First-principles data

formula, space group, case, functional, remark, result, measured
tetragonal Ta4FeCu3, P4/mmm, -, hybrid DFT (HSE06), -, energy of formation 0.30 eV per atom, -
monoclinic ordered W0.5Mo0.5S0.5Se1.5, Pm, uniaxial [010] strain of +1.6%, r2SCAN+D3(BJ), -, volume 20.1 Å³ per atom, -
tetragonal FePd6Ni, P4/mmm, -, PBEsol+DMFT, -, calculated band gap 0.00 eV, -
CaIrRhO6, P-31m, -, SOGGA, -, net moment 0.22 μB per atom, -
C4H21NO6, P21/m, at 0.5 GPa, rVV10, doubtful: two programs disagree under rVV10, hole mass (harmonic mean over directions) 4.323 m_e, -
hcp Cu, P63/mmc, -, GFN1-xTB (tight binding), -, elastic Debye temperature 222.1 K, "Cu (fcc, Fm-3m): Debye temperature 310 K (X-ray diffraction)"
trigonal NaCrSe2, P-3m1, external pressure of 4.5 GPa, DFT (LDA), -, volume 18.3 Å³ per atom, "NaCrSe2 (R-3m) at ambient pressure: volume 20.34 Å³/atom (4 K, diffraction)"
Ca3HfSnO7, I4mm, -, DFT (r2SCAN), -, volume 13.6 Å³ per atom, -